Computed values

HSE06 predicts that a neutral O self-interstitial in orthorhombic SrPb$_{3}$Ti$_{4}$O$_{12}$ (Amm2, orthorhombic) (40 atoms/cell) (remark: doubtful: the cell isn't fully relaxed) has a theoretical largest spacing between adjacent energy levels near the Fermi level of 3.377 eV and a theoretical energy of the lowest unoccupied state relative to the highest occupied state of 3.377 eV.
HSE06 gives Sb substituting for Bi in LuBiO3 (Pnma) (12.5% Sb) a theoretical largest spacing between adjacent energy levels near the Fermi level of 3.926 eV and a theoretical energy of the lowest unoccupied state relative to the highest occupied state of 3.926 eV.
r²SCAN gives Na substituting for Pb in rock-salt PbSe (Fm-3m) (6.25% Na) a theoretical largest spacing between adjacent energy levels near the Fermi level of 0.577 eV and a theoretical energy of the lowest unoccupied state relative to the highest occupied state of 0.000 eV. Experimentally, undoped PbSe (cubic, Fm-3m) has a band gap of 0.27 eV (300 K).
r²SCAN+D3(BJ) gives a P substitutional on O (site 4 of 11) in triclinic Bi$_{4}$Ta$_{2}$O$_{11}$ (P$\bar{1}$, triclinic) (1-in-22 replacement) (remark: doubtful) a theoretical largest spacing between adjacent energy levels near the Fermi level of 1.457 eV.
PBE0 gives tetragonal Li$_{2}$CaHfF$_{8}$ (I$\bar{4}$, tetragonal) a theoretical largest spacing between adjacent energy levels near the Fermi level of 10.25 eV and a theoretical energy of the lowest unoccupied state relative to the highest occupied state of 10.25 eV.
HSE06 gives a Zn substitutional on Cd (next to 3 S and 3 Se) in monoclinic PbCd$_{4}$S$_{3}$Se$_{2}$ (C2/m, monoclinic) (1-in-12 replacement) a theoretical largest spacing between adjacent energy levels near the Fermi level of 1.175 eV and a theoretical energy of the lowest unoccupied state relative to the highest occupied state of 1.175 eV.
vdW-DF3-opt2 predicts that a neutral Te-on-Se antisite in Ca4Te3Se (Pm-3m) (32-atom cell) has a theoretical largest spacing between adjacent energy levels near the Fermi level of 1.513 eV and a theoretical energy of the lowest unoccupied state relative to the highest occupied state of 1.513 eV.
HSE06 gives a neutral missing C atom in triclinic HgZnC$_{4}$N$_{4}$Se$_{4}$ (P1, triclinic) (28 atoms/cell) a theoretical largest spacing between adjacent energy levels near the Fermi level of 1.940 eV, a theoretical energy of the lowest unoccupied state relative to the highest occupied state of 1.940 eV, a net μ$_{spin}$ per cell of 2 μB and a maximum spin magnetic moment on a single atom of 0.880 μB.
PBEsol predicts that an Y substitutional on Mg in cubic magnesium peroxide (1-in-16 replacement) has a theoretical largest spacing between adjacent energy levels near the Fermi level of 2.834 eV and a theoretical energy of the lowest unoccupied state relative to the highest occupied state of 0.000 eV. In experiments on MgO2 (Pa-3), the optical gap is 4.41 eV (nanostructure, UV-Vis absorption).
r²SCAN gives a Sn substitutional on P (next to 3 Al and 1 Ga) in triclinic Ga$_{2}$AlPSb$_{2}$ (P1, triclinic) (1-in-6 replacement) a theoretical largest spacing between adjacent energy levels near the Fermi level of 0.348 eV and a theoretical energy of the lowest unoccupied state relative to the highest occupied state of 0.000 eV.
GW (G0W0 from r²SCAN) gives a Sb substitutional on S (5-fold site) in orthorhombic SrSnS$_{3}$ (Cmcm, orthorhombic) (1-in-18 replacement) a theoretical largest spacing between adjacent energy levels near the Fermi level of 0.742 eV and a theoretical energy of the lowest unoccupied state relative to the highest occupied state of 0.742 eV.
HISS gives a neutral missing Mg atom (site 2 of 2) in monoclinic Mg$_{2}$Sc$_{3}$GaO$_{8}$ (Cm, monoclinic) (28 atoms/cell) a theoretical largest spacing between adjacent energy levels near the Fermi level of 2.677 eV, a theoretical energy of the lowest unoccupied state relative to the highest occupied state of 2.096 eV, a net μ$_{spin}$ per cell of 2 μB and a maximum spin magnetic moment on a single atom of 0.772 μB.
HSE06 predicts that a Ge substitutional on N in monoclinic La$_{4}$N$_{2}$Se$_{3}$ (C2/c, monoclinic) (Ge doping level: 25%) has a theoretical largest spacing between adjacent energy levels near the Fermi level of 0.854 eV and a theoretical energy of the lowest unoccupied state relative to the highest occupied state of 0.000 eV.
PBEsol gives a N substitutional on O (site 4 of 4) in tetragonal BaSnTi$_{2}$O$_{6}$ (P4mm, tetragonal) (1-in-24 replacement) a theoretical largest spacing between adjacent energy levels near the Fermi level of 0.865 eV and a theoretical energy of the lowest unoccupied state relative to the highest occupied state of 0.000 eV.
HSE06@PBE predicts that monoclinic Ga$_{4}$AlAs$_{5}$ (Cm, monoclinic) has a theoretical largest spacing between adjacent energy levels near the Fermi level of 1.502 eV and a theoretical energy of the lowest unoccupied state relative to the highest occupied state of 1.502 eV. Experimentally, Al0.2Ga0.8As (alloy, F-43m) has a band gap of 1.7 eV (film, host layers of quantum well solar cell).
HSE06 predicts that S substituting for O (4-fold site) in orthorhombic LaScO3 (Pnma) (1 in 24) has a theoretical largest spacing between adjacent energy levels near the Fermi level of 5.333 eV and a theoretical energy of the lowest unoccupied state relative to the highest occupied state of 5.333 eV. When undoped LaScO3 (Pnma) is measured, the band gap is 6.0 eV (onset of optical conductivity).